Task: estimate the WC result for Ba1 H6 Mg1 Sr1 [P3m1, No. 156].
Answer: V/N 13 Å3/atom

Task: estimate the r²SCAN result for HfTaF6 [Fm-3m] (remark: doubtful: a missing or small moment may come from starting with too little spin, or none).
Answer: V/N 17 Å3/atom

Q: What does PBEsol give for Au1 Ba1 Mg1 [P-62m, No. 189] (+3% [11-20] uniaxial strain)?
A: The V/N is 28 Å3/atom.

Q: What does HSE06 give for Mg4SSe2Te [I-42m]?
A: The V/N is 27 Å3/atom.

Task: estimate the rev-vdW-DF2 result for Nb2 Pt1 Se6 [C2/m, No. 12].
Answer: V/N 22 Å3/atom

Task: estimate the SevenNet-0 (machine-learned potential) result for Ag8 Ti5 V1 [Cmmm, No. 65] (-2.4% (001) biaxial strain) (remark: not the ground state).
Answer: V/N 17 Å3/atom

Task: estimate the HSE06 result for Hg1 Mg5 Se4 Te2 [P3m1, No. 156].
Answer: V/N 29 Å3/atom

Q: What does PET-OMat-S (machine-learned potential) give for iron diboride [P6/mmm, No. 191]?
A: The V/N is 7 Å3/atom.
Experimentally, it has a volume of 8.12 Å³/atom (diffraction).

Q: What does r²SCAN+SOC give for C4 O1 Sn5 [Immm, No. 71]?
A: The V/N is 14 Å3/atom.

Task: estimate the HSE06 result for Co1 Pd1 Si2 [P4mm, No. 99].
Answer: V/N 12 Å3/atom

Q: What does MACE-MPA-0+D3(BJ) (machine-learned potential) give for Ir4 S3 Sb4 Te1 [R3, No. 146]?
A: The V/N is 19 Å3/atom.

Task: estimate the HSE06 result for ferroelectric orthorhombic zirconium dioxide (+3% (010) biaxial strain).
Answer: V/N 12 Å3/atom
In the lab, unstrained ZrO2 (Pca21) shows a volume of 11.28 Å³/atom (diffraction).

Task: estimate the SevenNet-0 (machine-learned potential) result for In3 Pt7 [C2/m, No. 12].
Answer: V/N 17 Å3/atom

Task: estimate the MACE-MPA-0 (machine-learned potential) result for Ti3CrC4 [Cmmm].
Answer: V/N 10 Å3/atom

Q: What does PBEsol give for As2 O8 Pb1 Ti1 [C2/m, No. 12]?
A: The V/N is 14 Å3/atom.

Task: estimate the LDA result for Ag2Co5Cu [Cmmm].
Answer: V/N 12 Å3/atom

Q: What does PBEsol give for Ca2 Hf1 O6 Ti1 [P4/mcc, No. 124]?
A: The V/N is 12 Å3/atom.

Q: What does PET-OMat-S (machine-learned potential) give for C1 N1 Nb2 [P-3m1, No. 164] (+1.5% (10-10) biaxial strain)?
A: The V/N is 11 Å3/atom.

Task: estimate the r²SCAN+rVV10 result for Bi2 Ga1 Sb1 Te6 [P1, No. 1].
Answer: V/N 34 Å3/atom

Task: estimate the r²SCAN+D3(BJ) result for oxygen difluoride [Pnma, No. 62] (P = 4 GPa) (remark: doubtful).
Answer: V/N 11 Å3/atom

Task: estimate the r²SCAN result for Be1 Hg1 Mg1 S3 [Imm2, No. 44].
Answer: V/N 21 Å3/atom

Q: What does PBEsol give for C1 In1 O1 Y1 [R-3m, No. 166]?
A: The V/N is 15 Å3/atom.

Q: What does PBEsol give for Ti4MoCo3 [P4/mmm]?
A: The V/N is 13 Å3/atom.

Task: estimate the HSE06 result for H6 Pd1 Rb2 [Fm-3m, No. 225].
Answer: V/N 18 Å3/atom

Q: What does r²SCAN+rVV10 give for gallium(III) chloride [P-1, No. 2]?
A: The V/N is 28 Å3/atom.
Experimentally, GaCl3 (C2/m) has a volume of 29.31 Å³/atom (diffraction).

Q: What does r²SCAN+D3(BJ) give for C12H16CdN2O8 [C2/m, No. 12] (P = 4.5 GPa)?
A: The V/N is 8 Å3/atom.
Experimentally, C12H16CdN2O8 (C2/m) at ambient pressure has a volume of 9.86 Å³/atom (293 K, diffraction).

Task: estimate the bond-order (force field) result for Cd4 Se1 Te3 [P-43m, No. 215] (-0.8% (001) biaxial strain).
Answer: V/N 32 Å3/atom

Task: estimate the PBEsol result for Co3 Si1 Zn2 [P-3m1, No. 164].
Answer: V/N 11 Å3/atom

Q: What does PBEsol give for Mo1 Se6 Zr3 [R-3, No. 148]?
A: The V/N is 21 Å3/atom.

Q: What does LDA give for O1 Pt3 Zr1 [Pm-3m, No. 221]?
A: The V/N is 15 Å3/atom.

Q: What does MACE-MPA-0 (machine-learned potential) give for Co1 Mn1 V6 [Cmmm, No. 65] (P = 5 GPa)?
A: The V/N is 12 Å3/atom.

Q: What does rVV10 give for Re2MoSe4Te2 [P3m1]?
A: The V/N is 24 Å3/atom.